DFT results

Formula & Space group & Case & Method & Remark & Calculated band gap [eV] & experiment \\
\hline
Cu2 Ge1 S3 & Imm2, #44 & - & vdW-DF3-opt1 & - & 0.00 & Cu2 Ge1 S3 (Cc): band gap = 1.59 eV (exciton photoluminescence) \\
Al1 Li1 S2 & R3m, #160 & - & r²SCAN50 & - & 5.85 & - \\
As1 Sb1 & P6_3/mmc, #194 & - & HSE06+D3(BJ) & - & 0.00 & As1 Sb1 (R3m): band gap = 0 eV (metallic, no gap) \\
PbSn4Te5 & C2/m & - & mBJ & - & 0.42 & - \\
D019 Ni3In & - & - & HSEsol & - & 0.00 & band gap = 0 eV (a metal, no gap) \\
Cl6 In2 Rb1 Y1 & R3, #146 & - & GGA-PBEsol & - & 3.47 & - \\
Be4 Hg2 Se1 Te5 & P3m1, #156 & - & GGA-PBEsol & doubtful: the gap is so narrow that the bands may be crossed or inverted & 0.04 & - \\
tetragonal CaTiO3 perovskite & - & -4.5% biaxial strain parallel to (001), zero out-of-plane strain & r²SCAN & - & 2.87 & unstrained CaTiO3 (orthorhombic perovskite, Pnma): band gap = 3.46 eV \\
Hf1 Pd7 & Fm-3m, #225 & - & revTPSS & - & 0.00 & - \\
KAg3HgC6N6 & P312 & - & DSH & - & 5.81 & - \\
Au7 Pt1 & I4/mmm, #139 & - & HSE & - & 0.00 & - \\
Ca2 F1 O3 Sc1 & P4/nmm, #129 & at the lattice parameters of Sr2ScO3F & DD-r²SCANH & - & 5.74 & - \\